Simulation summary

Compound, Symmetry, System, measured, Functional, Remark, Formation energy [eV/atom]
SrCuO2, Cmcm, -, -, HSE06 hybrid DFT, doubtful: it includes the strain energy of another functional's geometry, -1.67
CdMgTeSe, Cm, 4/4 superlattice, -, HSE06 hybrid DFT, doubtful: it includes the strain energy of another functional's geometry, -0.80
WMo₃Te₄Se₄, Pm, -, -, r2SCAN+rVV10, doubtful: it includes the strain energy of another functional's geometry, -0.46
LaFeGe, P4/nmm, -, -, AM05, doubtful: it includes the strain energy of another functional's geometry, -0.50
Zr₃Hf₃CN, P312, 2/2 superlattice, -, PET-OMAD-S (machine-learned potential), -, -0.77
ZnSiSbAs, C2, 3 + 3 superlattice, -, r2SCAN meta-GGA, -, -0.12
Co₄TiZr, F4̄3m, -, -, PET-OMat-S (machine-learned potential), -, -0.31
InGaPSb, P2221, -, -, r2SCAN meta-GGA, -, -0.25
MgZnY₂, P4/mmm, -, -, r2SCAN meta-GGA, -, -0.26
Ag₄SiGeS₂Te₄, Cm, 2/2 superlattice, -, DFT (PBEsol), -, -0.09
MgAlY6C2, P4/mmm, 1 + 1 superlattice, -, N12, doubtful: it includes the strain energy of another functional's geometry, -0.27
TiZrLa₂Si₂, P4̄m2, -, -, r2SCAN meta-GGA, -, -0.63
La₄Se₃S₃, Pm, 1/1 superlattice, -, PET-OMat-S (machine-learned potential), -, -2.05
Zn₂AuCdY₄, Pmm2, 1/1 superlattice, -, DFT (PBEsol), -, -0.48
CdAuSc₂, P4/mmm, -, -, SevenNet-l3i5 (machine-learned potential), -, -0.56
GaAlIr₂Fe₂Ti₂, P4̄m2, 1/1 superlattice, -, r2SCAN meta-GGA, -, -0.72
RuVTa₂, P4/mmm, -, -, r2SCAN meta-GGA, -, -0.35
CdCN2, R-3m, -, -, DFT-LDA, -, -0.10
Al₃CuNiCo, Pmmm, 1/1 superlattice, -, SOGGA, doubtful: it includes the strain energy of another functional's geometry, -0.50
AgYMgLi, Pmm2, 4/4 superlattice, -, r2SCAN meta-GGA, -, -0.11
Ni₂Fe₂V, C2/m, -, -, MACE-MPA-0 (machine-learned potential), not the ground state, -0.09
ZnCoPd6, P-6m2, 1 + 1 superlattice, -, HSE06 hybrid DFT, doubtful: it includes the strain energy of another functional's geometry, -0.29
L12 TaCo3, Pm-3m, -, -, DFT (PBEsol), -, -0.27
ZnSr₃, P4/mmm, -, -, SevenNet-l3i5 (machine-learned potential), -, -0.10
AlInGaScN₄, P1, 2/2 superlattice, -, DFT-LDA, doubtful: it includes the strain energy of another functional's geometry, -1.30
Co₃NiCa₄, Pmm2, -, -, BEEF-vdW, doubtful: it includes the strain energy of another functional's geometry, 0.11
HgZnCd₂S₄, Pm, 1/1 superlattice, -, DFT (PBEsol), -, -0.54
Mg₂Si, Fm3̄m, -, formation enthalpy = -67 kJ/mol, OFR2, -, -0.17
AuCuPt₂Ba₄, R3m, 1/1 superlattice, -, SCAN+rVV10, doubtful: it includes the strain energy of another functional's geometry, -0.60
Co₄Rh, C2/m, -, -, PET-OMat-S (machine-learned potential), -, 0.05
AlScCu₂O₄, R3̄m, 1/1 superlattice, -, r2SCAN meta-GGA, -, -2.40
PbMgP₂, I4̄2d, -, -, r2SCAN meta-GGA, -, -0.22